Simulation summary

Task: estimate the B1WC result for KRhS$_{2}$ (P-3m1).
Answer: calculated smallest direct gap 2.385 eV

Task: estimate the HSE06 result for calcium zinc oxysulfide (P6$_{3}$mc) (+1.5% strain applied along the [11-20] axis).
Answer: calculated smallest direct gap 4.001 eV
In experiments on unstrained CaZnOS (P63mc), the band gap is 3.7 eV (experimental value quoted from Sambrook et al. 2007).